Simulation summary

formula, symmetry, case, expt., method, remark, result
trigonal ordered Al0.5Ga0.5N, #156, -, -, PBEsol, -, mean electron mass 0.23 m_e
orthorhombic SrCoTl4, #63, -, -, PBE, -, energy of formation 0.01 eV/atom
monoclinic ZnGeO2, #12, at 6 GPa, -, LDA (VWN), -, theoretical band gap 1.10 eV
trigonal PbZnI4, #156, -, -, PBEsol, -, mean electron mass 0.45 m_e
trigonal silver aluminum telluride, #164, +3% biaxial strain in the (0001) plane, -, PBE, without LO-TO splitting, top optical phonon 250 cm-1
MgZn3O4, P-4m2, +3% uniaxial strain along [110], "Mg0.25Zn0.75O (alloy, wurtzite, P63mc): band gap = 3.8 eV (film, 300 K, optical absorption)", r2SCAN+rVV10, -, theoretical band gap 1.62 eV
tetragonal ordered Cd0.2Zn0.8S, #119, -, -, PBE, -, volume 21.6 Å³/atom
monoclinic K2LaLuS4, #12, -, -, MACE-MPA-0 (machine-learned potential), -, lowest optical phonon at the zone centre (negative if imaginary) 75.53 cm⁻¹
rock-salt barium telluride, #225, +1.2% uniaxial strain along [001], -, HSE06, -, theoretical smallest direct gap 2.556 eV
TiTaSiGe, Pmm2, +2% uniaxial strain along [010], -, PET-OMat-S (machine-learned potential), -, volume 16.1 Å³/atom
orthorhombic Cs2Ga2Br3Cl3, #42, -, -, HSE06@PBE, -, theoretical smallest direct gap 2.355 eV
hexagonal ZrRu6Ge3Si3, #187, -, -, PBEsol, -, density 8.675 g/cm³; mean distance to the nearest neighbour 2.469 Å; lattice constant a 5.332 Å; lattice constant c 7.772 Å; mean distance from the Ru site to its 10 nearest neighbours 2.610 Å
orthorhombic Co3Ni3Cd2N2, #47, -, -, r²SCAN, -, density of states within about 0.2 eV of the Fermi level 0.462 states/eV per atom; spin polarisation near the Fermi level -52.05 %; largest spin moment on one atom 1.355 μB
WMoSe3S, -, two-dimensional crystal, -, HSE06, doubtful, ionization energy 5.88 eV
orthorhombic Ba2Mn2CuO5, #65, -, -, PBE+U, -, energy of formation -2.12 eV/atom
trigonal TaGeC2, #156, -, -, PET-OMat-S (machine-learned potential), -, lowest optical phonon at the zone centre (negative if imaginary) 40.05 cm⁻¹
tetragonal La2ScTiO6, #123, -, -, r²SCAN, doubtful, net moment 0.09 μB/atom
tetragonal Hf2ZrCN2, #139, -1.6% biaxial strain in the (001) plane, -, PBE, -, "density of states within about 0.2 eV of the Fermi level 0.235 states/eV per atom; energy relative to the unstrained cell 12.81 meV/atom; mean in-plane stress, positive in tension -10.69 GPa"
Co3Ag, Imm2, +1.5% shear strain between [001] and [010], -, PBEsol, -, net moment 1.22 μB/atom
Sr2ZrSnO6, P4/m, +0.5% biaxial strain in the (110) plane, -, PET-OMat-S (machine-learned potential), -, "energy relative to the unstrained cell 0.681 meV/atom; mean in-plane stress, positive in tension 1.555 GPa"
Janus SnSSe, #156, -, -, PBE+D3(BJ), -, theoretical smallest direct gap 1.232 eV
trigonal Sn2GeSe6, #162, -, -, GW (G₀W₀@PBE), -, theoretical band gap 0.87 eV
monoclinic AlInGa2Zn2O8, #6, -, -, GLLB-SC, -, theoretical band gap 3.49 eV
cubic zirconium monosilicide, #216, at 12 GPa, -, PBE+SOC, -, mean Fermi velocity 2.414 10⁵ m/s